Simulation summary

DFT-r2SCAN gives monoclinic Ba2InTe4(100) (P21/m) (7.8-Å-thick slab) (remark: doubtful) a workfunction of 4.59 eV.

DFT-HSE06 predicts that tetragonal Ir4Rh5(110) (I4/mmm) (11.4-Å-thick slab) has a workfunction of 5.58 eV.

vdW-DF-C09 gives trigonal RhCo3Ni2(11-20) (P3m1) (7.6-Å-thick slab) a workfunction of 4.29 eV.

DFT-r2SCAN gives a (001) thin film of CrIr2 (t_film ≈ 8 Å, surface ∥ parent {0001}_hex) a workfunction of 5.23 eV.

DFT-r2SCAN predicts that tetragonal RhNi4(110) (I4/mmm) (3.6-Å-thick slab) has a workfunction of 4.94 eV.

DFT (LDA) gives a (100) film of HfAu4Ga (about 7 Å thick ({110} on the underlying tetragonal axes), with Ag for the outermost Au) a workfunction of 4.74 eV.

DFT-r2SCAN gives rhombohedral YNiAl4Ge2(11-20) (R-3m) (4.1-Å-thick slab) a workfunction of 4.02 eV.

BEEF-vdW gives monoclinic Ca2Fe2Ge2N(010) (C2/m) (9.8-Å-thick slab) a workfunction of 3.97 eV.

DFT-HSE06 predicts that a (001) thin film of Ta2Rh2In (~8 Å thick, indexed on the ordered crystal's axes, outermost Ta replaced by Nb) has a workfunction of 4.36 eV.

r²SCAN+SOC gives cubic Bi2Pd(110) (Fm-3m) (11.9-Å-thick slab) a workfunction of 4.17 eV.

rev-vdW-DF2 predicts that a 2D form of 1T'-tungsten ditelluride (P21/m) (3 monolayers) has a workfunction of 4.70 eV. In experiments on WTe2 (Pmn21), the work function is 4.9 eV ((001) face, laser ARPES).

r²SCAN+SOC predicts that the (010) surface of Pd3Au2Al (Cmmm) (6.2 Å film) has a workfunction of 5.05 eV.